Calculated properties

With PET-MAD-S 1.6+D3(BJ) (machine-learned potential), we obtain for TlGaCl6 (C2) (remark: without LO-TO splitting) a highest zone-center phonon frequency of 285 cm⁻¹.
Calculations on Sr2AuAl (R3m) with HSE06 yield a density of states within about 0.2 eV of the Fermi level of 0.686 states/eV per atom and a mean Fermi velocity of 4.456 10⁵ m/s.
With HSEsol, we obtain for C4Cl6Ge2O4Ru (P21/c) a calculated band gap of 4.3 eV.
Calculations on tetragonal Fe₂NiPb (P4/mmm) with PBEsol yield a density of states within about 0.2 eV of the Fermi level of 0.737 states/eV per atom, a mean Fermi velocity of 2.827 10⁵ m/s, a spin polarisation near the Fermi level of -25.44 %, a shear modulus (Hill average) of 46.08 GPa, a Young's modulus (Hill average) of 125.3 GPa and an elastic constant C11 of 192.9 GPa.
Calculations on SnPdTe3Se (P3m1) (+1.5% biaxial strain in the (0001) plane, other dimensions held) with vdW-DF2 yield a density of states within about 0.2 eV of the Fermi level of 0.450 states/eV per atom.
Calculations on monoclinic Ba₃In₂As₂P₂ (Cm) (-1.5% biaxial strain in the (001) plane) with HSE06 yield a lattice constant a of 14.68 Å, a lattice constant b of 4.362 Å, a lattice constant c of 10.21 Å, a density of 5.210 g/cm³, a mean distance to the nearest neighbour of 2.784 Å and a shortest distance from Ba to its first shell of neighbours of 3.144 Å.
With vdW-DF2, we obtain for rhombohedral PtSe₂ (platinum diselenide) (R3̄m) a volume of 26 Å³ per atom. When PtSe2 (P-3m1) is measured, the volume is 20.18 Å³/atom (diffraction).
Calculations on LiYbTe2 (R-3m) with HSEsol (remark: without LO-TO splitting) yield a highest zone-center phonon frequency of 221 cm⁻¹.
Calculations on hexagonal ordered In₀.₂₅Al₀.₇₅S (P6₃mc) (+3% biaxial strain in the (0001) plane) with PET-MAD-S 1.6+D3(BJ) (machine-learned potential) yield a volume of 24 Å³ per atom.
Calculations on tetragonal ZrCo₂Ge₃ (I4/mmm) with BEEF-vdW (remark: doubtful: it includes the strain energy of another functional's geometry) yield a formation energy of -0.4 eV per atom.
Calculations on monoclinic PbAs (C2/m) (-4.5% uniaxial strain along [001]) with rev-vdW-DF2 yield a volume of 30 Å³ per atom.
Calculations on cubic KTaO₃ (KTO) (Pm3̄m) (-2% biaxial strain in the (110) plane) with PBEsol yield a volume of 12 Å³ per atom. As measured, unstrained KTaO3 (Pm-3m) has a volume of 12.69 Å³/atom (298 K, diffraction).
With LDA, we obtain for trigonal SnPb₂Se₃ (P3̄m1) a volume of 27 Å³ per atom.
With HSE06+D3, we obtain for C8H8O2Te2 (P-1) (+0.5% biaxial strain in the (001) plane) a calculated smallest direct gap of 1.285 eV.
Calculations on tetragonal Cr₅Ge₃ (I4/mcm) with BEEF-vdW (remark: doubtful: it includes the strain energy of another functional's geometry) yield a formation energy of 0.1 eV per atom.
With r2SCAN+D3(BJ), we obtain for monoclinic ScSbSe₃ (P2₁/m) (+0.8% biaxial strain in the (001) plane) a volume of 26 Å³ per atom.